We ran PBE on Bi1 La2 O6 Ru1 [Fm-3m, No. 225] and found that its calculated bandgap is 0.00 eV.

When Hf1 N4 Nb1 Ti1 V1 [P2/m, No. 10] (on the lattice of HfTiTaNbN4) is calculated with PBE, the near-Fermi-level density of states (DOS, window half-width ≈ 0.2 eV) is 0.477 states/eV per atom, the spin polarisation in the vicinity of the Fermi level is 11.16 % and the largest single-site spin moment (m_max) is 1.485 μ_B.

We ran GW (G0W0 from PBE) on zirconia [P42/nmc, No. 137] (+2% biaxial strain in the (001) plane) and found that its calculated minimum direct energy gap is 5.160 eV. Experiment gives ZrO2 (tetragonal, P42/nmc) a smallest direct gap of 5.87 eV (film, nanostructure, 5 nm layers in Al2O3 nanolaminate, Al2O3 absorption subtracted, optical transmission and reflection).

When C4 Nb3 Ta1 [Pmm2, No. 25] (+3.6% biaxial strain in the (100) plane) is calculated with PBEsol, the near-Fermi-level density of states (DOS, window half-width ≈ 0.4 eV) is 0.239 states/eV per atom, the E_strained − E_unstrained is 58.41 meV/atom and the mean in-plane stress (negative in compression) is 21.76 GPa.

When CsCl-type MnNi (-1.2% biaxial strain in the (110) plane) is calculated with PBE (remark: not the ground state), the average volume per atom is 12.0 Å³ per atom. In the lab, unstrained MnNi (Pm-3m) shows a volume of 13.23 Å³/atom (diffraction).

We ran PBE on TiW [Cmmm] (+1% biaxial strain in the (010) plane) (remark: without LO-TO splitting) and found that its highest Γ-point phonon frequency is 224 1/cm.

We ran PBEsol+D3(BJ) on As1 Cd1 I1 Zn1 [P3m1, No. 156] (remark: without LO-TO splitting) and found that its highest Γ-point phonon frequency is 263 1/cm.

When C2 Cr1 Nb1 [R-3m, No. 166] is calculated with PBE, the E_f is -0.22 eV per atom.

We ran r2SCAN on Hf2TiVN4 [P4mm] (-3.6% uniaxial strain along [100], other dimensions held) and found that its near-Fermi-level density of states (DOS, window half-width ≈ 0.2 eV) is 0.465 states/eV per atom, its E_strained − E_unstrained is 25.12 meV/atom and its uniaxial stress (tension positive) is -21.39 GPa.

We ran PBE on TiWO5 [Pmn21] (-2% uniaxial strain along [010]) and found that its average volume per atom is 13.4 Å³ per atom.

When Co1 Ir2 Si6 [P-3m1, No. 164] is calculated with PET-MAD-S 1.6 (machine-learned potential), the average volume per atom is 14.5 Å³ per atom.

When Ge1 Si1 Sn1 [Imm2, No. 44] (-0.8% biaxial strain in the (100) plane) is calculated with PBE, the calculated bandgap is 0.00 eV.

When O6 Ru1 Sn1 Sr2 [P4/mmm, No. 123] is calculated with HSE06, the magnetic moment per atom is 0.20 μ_B/atom.

When Mo1 Te4 W1 [P-3m1, No. 164] (+1.5% biaxial strain in the (0001) plane) is calculated with rev-vdW-DF2 (remark: doubtful), the average electron effective mass is 0.54 m_0.

When HfZrTiO6 [P3m1] is calculated with MACE-MPA-0 (machine-learned potential), the frequency of the lowest Γ-point optical mode (negative values denote imaginary frequencies) is -90.15 1/cm.

We ran PBEsol0 on Al2AsSb [P-4m2] (+3% biaxial strain in the (001) plane, other dimensions held) and found that its calculated bandgap is 1.87 eV.

When CaZn3O4 [Amm2] is calculated with PBE (remark: doubtful), the hole effective mass (harmonic mean over directions) is 0.727 m_0.

When Al3 In3 Zr2 [P-4m2, No. 115] is calculated with PET-OMAD-S (machine-learned potential), the GH is 37.71 GPa, the Young's modulus E in the Hill approximation is 99.51 GPa, the elastic constant C11 is 125.3 GPa, the elastic constant C12 is 72.82 GPa, the elastic constant C13 is 75.76 GPa and the elastic constant C33 is 126.2 GPa.

When As1 Nb6 P5 [Imm2, No. 44] (+1.6% uniaxial strain along [010]) is calculated with PBEsol, the first-shell Nb bond distance (max.) is 2.589 Å and the mean lateral strain ε_lat is -0.513 %.

We ran PET-OMAD-S (machine-learned potential) on Al1 Hf1 N3 Zr3 [P-6m2, No. 187] and found that its average volume per atom is 13.8 Å³ per atom.

We ran MACE-MPA-0 (machine-learned potential) on Ge2 Pb1 Si1 [P-4m2, No. 115] (on the lattice of SnSiGe2) and found that its compression modulus is 64 GPa.

We ran GFN1-xTB (tight binding) on SbB7N8 [Cm] (+1.5% uniaxial strain along [010], other dimensions held) and found that its E_strained − E_unstrained is 5.052 meV/atom and its uniaxial stress (tension positive) is 9.672 GPa.

When Al1 In1 N2 [P4/mmm, No. 123] is calculated with LDA (VWN), the calculated minimum direct energy gap is 2.418 eV. As measured, Al0.5In0.5N (alloy, wurtzite, P63mc) has an optical gap of 2.56 eV (film, sputtered on sapphire, degenerate n-type 10^20-10^21 cm-3, Burstein-Moss shifted).

We ran PBEsol on Ga1 In3 N4 [P3m1, No. 156] (+0.5% biaxial strain in the (0001) plane) and found that its E_strained − E_unstrained is 0.520 meV/atom and its mean in-plane stress (negative in compression) is 1.302 GPa.

When cubic perovskite PbSnO3 [Pm-3m] is calculated with LDA (VWN), the average electron effective mass is 0.24 m_0.

We ran PET-OMat-S (machine-learned potential) on Co1 Pd1 [P-6m2, No. 187] and found that its average volume per atom is 13.4 Å³ per atom.

We ran optB88-vdW on AlN [P63/mmc] and found that its calculated minimum direct energy gap is 2.742 eV. Experimentally, AlN (F-43m) has a smallest direct gap of 5.93 eV (film, spectroscopic ellipsometry).

When Ta3Ni3B [Fd-3m] is calculated with PBE, the average volume per atom is 13.4 Å³ per atom.

We ran PW91 on Al4 As3 Sb1 [P-43m, No. 215] and found that its compression modulus is 62 GPa.

When NbTi3Si2Ge2 [Pmmm] (+0.75% uniaxial strain along [010]) is calculated with PET-OMat-S (machine-learned potential), the average volume per atom is 15.9 Å³ per atom.

When Bi3 Co1 O6 [P1, No. 1] is calculated with r2SCAN, the magnetic moment per atom is 0.00 μ_B/atom.

We ran r2SCAN on NbVN2 [Pmm2] (+2.25% biaxial strain in the (001) plane, other dimensions held) and found that its near-Fermi-level density of states (DOS, window half-width ≈ 0.2 eV) is 0.099 states/eV per atom, its E_strained − E_unstrained is 24.48 meV/atom and its mean in-plane stress (negative in compression) is 17.08 GPa.